Calculated properties

When BeAl2SiO6 [#137] (temperature: 300) is calculated with r²SCAN, the phonon thermal conductivity κph in the direction where it is highest, from the Boltzmann equation with r2SCAN at 300 K is 45.27 W/m·K, the direction-averaged phonon thermal conductivity of the isotopically pure crystal at 300 K from the Boltzmann transport equation with r2SCAN is 38.87 W/m·K, the four-phonon scattering fraction for heat-carrying modes at 300 K from the Boltzmann transport equation with r2SCAN is 2.0 %, the κ-weighted median phonon MFP (r2SCAN, BTE, 300 K) is 90.9 nm, the r2SCAN-BTE κl ∥ a at 300 K is 45.27 W/m·K and the lattice thermal conductivity along the b axis at 300 K (BTE, r2SCAN) is 45.27 W/m·K.
We ran r²SCAN on a (01-12)-oriented Sr2Bi2ZnTi3O12 surface [#146] and found that its surface energy σ is 1.03 J m⁻².
Experimentally, CuB2O4 (I-42d) has a static permittivity of 5.3 (tetragonal, ceramic, 293 K, terahertz time domain spectroscopy). When copper metaborate CuB2O4 is calculated with r2SCAN+U, with HSE06's ε∞, the static dielectric constant is 5.9.
We ran r²SCAN on ordered TiGe0.25Si1.75 [#2] and found that its E_form is -0.52 eV per atom.
In experiments on LiVO3 (C2/c), the band gap is 3.1 eV (powder, 295 K, diffuse reflectance). When lithium metavanadate [#14] is calculated with HSE06, the calculated minimum vertical gap between the valence and conduction bands is 4.69 eV.
When CuMgCdInTe4 [#82] is calculated with HSE06, the calculated minimum vertical gap between the valence and conduction bands is 1.58 eV.
When ZnBeSe2 [P-4m2] (temperature: 300) is calculated with Boltzmann equation in PET-MAD, on a structure that the potential relaxed and DFT didn't, the off-diagonal share of the lattice thermal conductivity at 300 K in an MLIP-based BTE calculation is 0.17 %, the proportion of heat-carrying phonon scattering due to 4-phonon interactions at 300 K (Peierls-Boltzmann equation, machine-learning force field) is 8.6 %, the cutoff MFP giving half of the total lattice thermal conductivity at 300 K by the BTE with a machine-learned force field is 127.8 nm, the κL along a at 300 K (MLIP, BTE) is 28.33 W/m·K, the b-axis lattice thermal conductivity at 300 K (machine-learned interatomic potential, phonon BTE) is 28.33 W/m·K and the κL,c(300 K) from MLIP + phonon BTE is 20.32 W/m·K.
When Mg2Fe3GeSi2N8 [#81] is calculated with r²SCAN, the volume per atom is 10.9 A^3/atom.